Calculated properties

| Formula | Space group | Case | expt. | Method | Remark | Result |
|---|---|---|---|---|---|---|
| Br1 Cl2 H1 Rb4 | P2/m, no. 10 | -1% uniaxial strain parallel to [100] | - | B1WC | - | calculated lowest direct bandgap 4.844 eV |
| PdCo2Sn4 | R-3m | - | - | r2SCAN | - | ρ 8.825 g/cc; mean nearest-neighbor separation 2.605 Å; cell parameter a 4.081 Å; lattice constant c 27.36 Å; average nearest-neighbor distance at the 8-coordinate Co site 2.638 Å |
| Au3 In4 | Cmmm, no. 65 | - | - | PET-OMAD-S (machine-learned potential) | doubtful: it relaxed to a cell whose proportions differ from the given one's by over 8% | lowest optical phonon frequency at Γ (imaginary shown as negative) 26.75 cm^-1 |
| As2 B4 P1 Sb1 | R3m, no. 160 | - | - | HSE06 | - | cell parameter a 3.415 Å; lattice constant c 33.54 Å; ρ 5.085 g/cc; mean nearest-neighbor separation 2.047 Å; d_min(P–first shell) 1.927 Å; distance from P to its farthest first-shell neighbor 2.065 Å |
| As4 Be1 Ge2 Zn1 | I-4, no. 82 | +4.5% [100]/[001] shear strain | - | PET-MAD-S 1.6+D3(BJ) (machine-learned potential) | - | lowest optical phonon frequency at Γ (imaginary shown as negative) 91.36 cm^-1 |
| Al1 Ca3 Ga2 Nb1 O14 Si2 | C2, no. 5 | +1% [100] uniaxial strain, lateral dimensions fixed | - | PBEsol | without LO-TO splitting | highest-frequency Γ mode without LO–TO splitting 971 cm^-1 |
| Ga3 In1 Se2 Te2 | R3m, no. 160 | under biaxial strain of +1% in the (0001) plane | - | PET-OMat-S+D3(BJ) (machine-learned potential) | - | E(ε) − E(0) 1.364 meV/atom; mean biaxial stress (tension positive) 0.775 GPa |
| Se2 Te2 Ti1 Zr1 | P3m1, no. 156 | -0.5% uniaxial strain parallel to [11-20] | - | r2SCAN+D3(BJ) | - | average volume per atom 26 A^3/atom |
| Zr2HfC2N | P-3m1 | - | - | PET-OMAD-S (machine-learned potential) | - | formation energy per atom -1.4 eV/atom |
| Hf2GaN | Cm | - | - | r2SCAN | - | average DOS within approximately ±0.4 eV of the Fermi level 0.323 states/eV per atom |
| Ca3 Ga1 O1 | Pm-3m, no. 221 | under biaxial strain of -1.6% in the (001) plane | - | r2SCAN+rVV10 | doubtful: the k-mesh, or the interpolation on it, may be too coarse | E(ε) − E(0) 4.417 meV/atom; mean biaxial stress (tension positive) -1.742 GPa |
| Br1 Cl3 Ge1 Na2 | Amm2, no. 38 | - | - | PET-OMat-S (machine-learned potential) | - | maximum zone-centre vibrational frequency of the computational cell 205.3 cm^-1 |
| Hf1 S1 Se1 | P3m1, no. 156 | 1 GPa | - | r2SCAN+D3(BJ) | - | lowest optical phonon frequency at Γ (imaginary shown as negative) 21.62 cm^-1 |
| Ca3Sn2GeTe6 | P1 | - | - | PET-MAD-S 1.6 (machine-learned potential) | - | average volume per atom 32 A^3/atom |
| Se1 Ti1 | P63/mmc, no. 194 | +0.5% uniaxial strain parallel to [0001] | - | PET-OMAD-S (machine-learned potential) | - | lowest optical phonon frequency at Γ (imaginary shown as negative) 175.8 cm^-1 |
| GeSi5C2 | Amm2 | - | - | HSE06 | - | average volume per atom 15 A^3/atom |
| RuAl2 | I4/mmm | +0.75% uniaxial strain along [001] | - | PET-OMAD-S (machine-learned potential) | - | average volume per atom 14 A^3/atom |
| Hf2 Se6 Ti1 | R-3, no. 148 | - | - | HSE06+D3(BJ) | - | average volume per atom 23 A^3/atom |
| La1 O6 P1 Zr1 | P312, no. 149 | - | - | PBEsol | - | calculated lowest direct bandgap 2.994 eV |
| S1 Se1 Sr6 Te4 | C2/m, no. 12 | - | - | optB88-vdW | - | calculated VBM–CBM gap 1.8 eV |
| delafossite AgAlO2 | R-3m | +2.4% biaxial strain in the (10-10) plane | unstrained AgAlO2 (P63/mmc): volume = 11.09 Å³/atom (diffraction) | PBEsol | - | average volume per atom 11 A^3/atom |
| Ag2 S1 Se1 Sn1 Te1 | Cc, no. 9 | - | - | PET-OMat-S (machine-learned potential) | - | formation energy per atom -0.2 eV/atom |
| ζ′-Au5Sn | - | 15 GPa | Au5Sn (R32) at ambient pressure: volume = 17.88 Å³/atom (diffraction) | PET-OMAD-S (machine-learned potential) | - | average volume per atom 16 A^3/atom |
| Ti2AgAl3 | Cmmm | +0.75% biaxial strain in the (010) plane | - | PET-OMat-S (machine-learned potential) | - | E(ε) − E(0) 1.104 meV/atom; mean biaxial stress (tension positive) 1.438 GPa |